Calculated properties

1. LaZrSi3 (No. 194): DFT-LDA density of electronic states g(E) within roughly 0.2 eV on either side of the Fermi level 0.246 states/eV per atom
2. LaCu2HgSi (No. 107), on the lattice of LaZn2HgSi: optB86b-vdW density of electronic states g(E) within roughly 0.2 eV on either side of the Fermi level 0.548 states/eV per atom
3. YCu3Sb2 (No. 164): DFT (PBEsol) density of electronic states g(E) within roughly 0.2 eV on either side of the Fermi level 0.125 states/eV per atom
4. Hf2TiSe4Te2 (No. 156): DFT (PBEsol) density of electronic states g(E) within roughly 0.2 eV on either side of the Fermi level 0.263 states/eV per atom
5. Na2HgBi (No. 63): BEEF-vdW (remark: doubtful: it relaxed to a cell whose proportions differ from the given one's by over 8%) density of electronic states g(E) within roughly 0.2 eV on either side of the Fermi level 0.354 states/eV per atom
6. Hf4RhIn (No. 123), +2.4% biaxial strain in the (001) plane: DFT (r2SCAN) density of electronic states g(E) within roughly 0.2 eV on either side of the Fermi level 0.587 states/eV per atom, mean in-plane stress σ_∥ (positive = tensile) 2.522 GPa
7. MgHfPtZn (No. 216), +0.75% biaxial strain in the (001) plane: LDA (VWN) density of electronic states g(E) within roughly 0.2 eV on either side of the Fermi level 0.467 states/eV per atom, ⟨v_F⟩ 4.302 10⁵ m/s
8. MnGa2 (No. 123): DFT (PBEsol) density of electronic states g(E) within roughly 0.2 eV on either side of the Fermi level 0.469 states/eV per atom, ⟨v_F⟩ 3.891 10⁵ m/s, spin polarization near the Fermi level -5.08 %, largest on-site spin moment 1.430 μ_B
9. ScZr2Zn (No. 119): SCAN density of electronic states g(E) within roughly 0.2 eV on either side of the Fermi level 1.098 states/eV per atom, ⟨v_F⟩ 2.584 10⁵ m/s
10. Ti4GaSn (C2/m): r2SCAN+SOC density of electronic states g(E) within roughly 0.2 eV on either side of the Fermi level 0.588 states/eV per atom
11. Lu2PtAl3 (No. 166): hybrid DFT (HSE06) density of electronic states g(E) within roughly 0.2 eV on either side of the Fermi level 0.483 states/eV per atom
12. ThCr2Si2-type BaRu2As2: DFT-LDA density of electronic states g(E) within roughly 0.2 eV on either side of the Fermi level 0.338 states/eV per atom
13. Si5C (No. 119), +2.25% biaxial strain in the (001) plane: WC density of electronic states g(E) within roughly 0.2 eV on either side of the Fermi level 0.044 states/eV per atom
14. Pb2CuO2F2 (I4/mmm): DFT (PBEsol) density of electronic states g(E) within roughly 0.2 eV on either side of the Fermi level 0.126 states/eV per atom
15. TaCo2Al (No. 225), -2.25% biaxial strain in the (001) plane, other dimensions held: TASK density of electronic states g(E) within roughly 0.2 eV on either side of the Fermi level 0.189 states/eV per atom, ⟨v_F⟩ 5.088 10⁵ m/s, spin polarization near the Fermi level 99.97 %, largest on-site spin moment 1.208 μ_B [experiment: unstrained TaCo2Al (Fm-3m): ordered moment 0.75 μB (for Co)]
16. Sc4TiC4 (No. 87): HISS density of electronic states g(E) within roughly 0.2 eV on either side of the Fermi level 0.413 states/eV per atom
17. W2MoGeC4 (No. 156), +0.5% biaxial strain in the (11-20) plane: r2SCAN+rVV10 density of electronic states g(E) within roughly 0.2 eV on either side of the Fermi level 0.470 states/eV per atom, energy relative to the unstrained structure 0.652 meV atom⁻¹, mean in-plane stress σ_∥ (positive = tensile) 1.777 GPa
18. Hf2S3 (No. 166): r2SCAN+rVV10 density of electronic states g(E) within roughly 0.2 eV on either side of the Fermi level 0.270 states/eV per atom
19. TiWN (Imma): r2SCAN+SOC density of electronic states g(E) within roughly 0.2 eV on either side of the Fermi level 0.485 states/eV per atom
20. CaSn2Sb (P4/mmm), -4.5% biaxial strain in the (001) plane: hybrid DFT (HSE06) density of electronic states g(E) within roughly 0.2 eV on either side of the Fermi level 0.437 states/eV per atom, mean in-plane stress σ_∥ (positive = tensile) -4.039 GPa
21. epsilon-iron, -0.75% biaxial strain in the (11-20) plane: r2SCAN+rVV10 density of electronic states g(E) within roughly 0.2 eV on either side of the Fermi level 1.135 states/eV per atom, ⟨v_F⟩ 3.883 10⁵ m/s, energy relative to the unstrained structure 2.339 meV atom⁻¹, mean in-plane stress σ_∥ (positive = tensile) -5.196 GPa
22. BaMg4Ga2Si (No. 123): hybrid DFT (HSE06) density of electronic states g(E) within roughly 0.2 eV on either side of the Fermi level 0.292 states/eV per atom
23. TaMoGe2Si2 (C2/m): SOGGA density of electronic states g(E) within roughly 0.2 eV on either side of the Fermi level 0.275 states/eV per atom
24. VMnGa (No. 107), +1.5% uniaxial strain along [001]: MN15-L density of electronic states g(E) within roughly 0.2 eV on either side of the Fermi level 0.932 states/eV per atom, ⟨v_F⟩ 2.468 10⁵ m/s